Computed values

Formula & Symmetry & Case & Theory & Cell volume per atom [Å³ per atom] & measured \\
\hline
Sb8Se3 & R-3m, rhombohedral & - & r²SCAN & 30.3 & - \\
MgPSe2S & C2/m, monoclinic & - & r2SCAN+rVV10 & 23.0 & - \\
InNb2O6 & C2/m, monoclinic & - & r²SCAN & 13.5 & - \\
Mg4NiCu & P6222, hexagonal & - & r²SCAN & 17.2 & - \\
ZrMo7S16 & Cm & - & r2SCAN+D4 & 18.5 & - \\
Ag16Hg8Ge7RuS32 & P1, triclinic & - & r²SCAN & 23.1 & - \\
Zr4SiTe2 & Pnma, orthorhombic & - & r²SCAN & 22.1 & - \\
RbAgZrS3 & P21/m, monoclinic & - & r²SCAN & 24.9 & - \\
RbPaO3 & Pm-3m, cubic & - & r2SCAN+rVV10 & 16.7 & - \\
Ta4W14Si36C & Pm, monoclinic & nonmagnetic calculation & r²SCAN & 13.6 & - \\
SrCo7B16O32 & C2, monoclinic & - & r2SCAN+U & 8.2 & - \\
ZnBe3Se4 & P-43m, cubic & - & HSE & 18.5 & - \\
t-barium tetrafluorostannate & - & - & r2SCAN+rVV10 & 16.8 & - \\
ZnMnF6 & R-3 & - & r²SCAN & 11.7 & - \\
AuInO2 & R-3m & - & r²SCAN & 14.8 & - \\
Mn3FeGe2 & Ibam, orthorhombic & nonmagnetic calculation & r2SCAN+rVV10 & 11.9 & - \\
Cu8As & Cmcm, orthorhombic & - & r²SCAN & 12.0 & - \\
TiTaSi & Fddd, orthorhombic & - & revTPSS & 15.6 & - \\
rock-salt ZrN & Fm-3m & - & GGA-PBEsol & 11.8 & volume 11.99 Å³/atom (diffraction) \\
Zr2Ta3Ge4 & P21/c, monoclinic & - & r²SCAN & 17.4 & - \\
Lu2ScNiC4 & Immm, orthorhombic & - & r²SCAN & 12.0 & - \\
Ti3GaAl2 & P-3m1 & - & r²SCAN & 16.0 & - \\
Sr2Au6Ga3 & R-3c, rhombohedral & - & r²SCAN & 20.7 & - \\
LaAgO2 & R-3m, rhombohedral & - & B3LYP & 20.1 & - \\